First-principles data

crystal  space group  system  method  remark  result  experiment
(101)-oriented Ag1 Th2 surface  I4/mcm  6.8-Å-thick slab  r²SCAN  -  γ_surf 1.26 J/m²  -
Rb2MnF4  Fmmm  -  WC  -  largest on-site spin moment 4.383 μ_B  -
Sc2Ge2S5  P-3m1  sheet, 1 layer  rev-vdW-DF2  -  IP 6.24 eV  -
As2 Ga5 In1 Sb4  P3m1  neutral Sb monovacancy (VSb) (site 4 of 4), 36 atoms per supercell, pure elements as reference  r²SCAN  doubtful  energy of formation 3.11 eV  -
Ge1 N2 O1 Si1  P2₁  neutral N monovacancy (VN) (next to 1 Ge and 2 Si), 30 atoms per supercell, pure elements as reference  SevenNet-0 (machine-learned potential)  -  energy of formation 3.96 eV  -
normal spinel magnesium orthotitanate  -  Cl-on-O substitution (ClO), doped with 3.12% chlorine  GGA-PBEsol  -  calculated largest spacing between adjacent energy levels near the Fermi level 3.554 eV; calculated HOMO-LUMO energy gap ΔE_HL 0.718 eV  -
Hf2Ti2CN3  R3m  -  PET-OMat-S (machine-learned potential)  -  G_Hill 156.6 GPa; VRH Young's modulus 388.5 GPa; elastic tensor component C11 454.9 GPa; elastic tensor component C12 145.9 GPa; elastic tensor component C13 152.2 GPa; elastic tensor component C33 437.3 GPa  -
ordered SnAs₀.₇₅P₀.₂₅  Pm-3m  Sb-on-Sn substitution (SbSn) (next to 6 As), 1/16 substitution  r²SCAN+D3(BJ)-ATM  -  substitutional energy 0.24 eV  -
ordered Bi₂S₂.₅Te₀.₅  C2/m  -  PET-OMat-S+D3(BJ) (machine-learned potential)  -  volume 27.0 Å³ per atom  -
O9 Pb3 Ti2 Zr1  Pmm2  -  GGA-PBE  doubtful  c lattice constant 4.661 Å  -
FeGa₂S₄ (iron thiogallate)  P-3m1  freestanding sheet, 2-layer  r²SCAN  -  largest on-site spin moment 3.420 μ_B  -
TiWC  P3m1  (11-20) surface, 4.5 Å film  GGA-PBEsol  doubtful: it includes the strain energy of another functional's geometry  γ_surf 3.49 J/m²  -
InAl3  -  (0001) film, about 8 Å thick  WC  doubtful  density of electronic states g(E) within roughly 0.2 eV on either side of the Fermi level 0.528 states/eV per atom  -
O12 Sn1 Sr4 Zr3  P4/m  -  rigid-ion Morse (force field)  -  ω_max(Γ) of the simulation cell 937.5 1/cm  -
ordered AlSb₀.₇₅As₀.₂₅  P-43m  -  GW (G₀W₀@PBE)  -  calculated energy gap 1.40 eV  -
As2 In3 Sb1  I-4m2  Te-on-Sb substitution (TeSb), 1/5 substitution  MACE-MPA-0 (machine-learned potential)  -  substitutional energy -0.20 eV  -
TaMo2  Cmcm  (001) surface, 6.7 Å film  WC  doubtful  density of electronic states g(E) within roughly 0.2 eV on either side of the Fermi level 1.104 states/eV per atom  -
ordered TlSe₀.₇₅S₀.₂₅  Fmm2  -  r²SCAN  -  volume 28.8 Å³ per atom  -
(110)-oriented α-calcium surface  -  13.5-Å-thick slab  GGA-PBEsol  -  density of electronic states g(E) within roughly 0.2 eV on either side of the Fermi level 1.388 states/eV per atom  -
cubic SrTiO3  Pm-3m  N substituting for O, 1 in 24  GGA-PBE  -  unit-cell parameter a 3.941 Å; average distance from the impurity site to the 2 nearest atoms 1.975 Å; volume change per atom 0.547 %  -
CrSi  P213  -  GGA-PBE  -  volume 12.1 Å³ per atom  volume = 12.33 Å³/atom (diffraction)
GaAs (gallium arsenide)  -  (110) face, 10.1-Å-thick slab  WC  -  IP 4.94 eV  ionisation energy = 5.56 eV (single crystal, (110) face, cleaved surface, photoelectric yield)
(100)-oriented O4 Ru1 Ti1 surface  P-42₁m  7.0-Å-thick slab  r²SCAN  -  γ_surf 1.49 J/m²  -
(0001)-oriented α-titanium surface  P6₃/mmc  9.2-Å-thick slab  GGA-PBE  -  workfunction 4.48 eV  work function = 4.45 eV (hcp, (0001) face)
Zr2Pt2SiGe3  Pmm2  -  LDA  doubtful: the cell and its end members may not have kept one structure  excess enthalpy over a mechanical mixture of Pmma ZrPtSi₂ and Pmma ZrPtGe₂ -0.528 meV/atom  -
HfZr2Ti3N6  C2/m  -  r²SCAN  -  volume 10.8 Å³ per atom  -
rutile (titanium dioxide)  -  Cl-on-O substitution (ClO), 1/16 substitution  GGA-PBEsol  -  unit-cell parameter a 4.674 Å; c lattice constant 2.979 Å; average distance from the impurity site to the 3 nearest atoms 2.369 Å; volume change per atom 4.673 %  -
(11-20)-oriented Cd2 Mg1 Te3 surface  P3m1  9.3-Å-thick slab  HSE  -  calculated min. direct gap 2.460 eV  -
PdPt3Ge2Si2  Pm  -  r²SCAN  doubtful: it includes the strain energy of another functional's geometry  enthalpy of formation -0.54 eV atom⁻¹  -
TaW  -  (100) film, about 11 Å thick, with Nb for the outermost W  r²SCAN  -  workfunction 3.91 eV  -
ordered BeSi₀.₅Ge₀.₅AsP  P1  -  SevenNet-0 (machine-learned potential)  -  bulk elastic modulus 69 GPa  -
Pb6S5Se  C2/m  (100) surface, 12.8 Å film  GGA-PBE  -  conduction band minimum below the vacuum level 3.40 eV  -